DFT results

Compound, Symmetry, Case, Functional, Computed band-gap energy [eV], experimental value
Mg3PSb, "Cmme, No. 67", -, r2SCAN, 0.00, -
InGa5AsSb5, Cm, -, LAK, 0.40, -
h-WO3, "P6/mmm, No. 191", "(11-20) slab, 12.3 Å thick film", PBEsol, 0.18, "WO3 (P6/mmm): band gap = 2.81 eV (nanostructure, UV-vis diffuse reflectance)"
rock-salt ScC, "Fm-3m, No. 225", "(001) slab, 9.3 Å thick film", rVV10, 0.00, "bulk ScC (Fm-3m): band gap = 0 eV (a metal, no gap)"
ordered Mg0.25Cd0.25Zn0.5O, "Amm2, No. 38", -, GW (G0W0 from PBE), 1.74, -
zinc-blende Si0.5Ge0.5, -, -, HSE06, 1.11, "Si0.5Ge0.5 (alloy, amorphous): optical gap = 1.43 eV (film, hydrogenated a-Si,Ge:H, about 50 at.% Ge, magnetron sputtered, Tauc plot)"
wurtzite BN, -, -, PBE+D3(BJ), 5.28, "BN (hexagonal, P63/mmc): band gap = 6.4 eV (approximate)"
BaCuSbF, P4/nmm, "(100) surface, 6.8 Å film", PBE, 0.00, -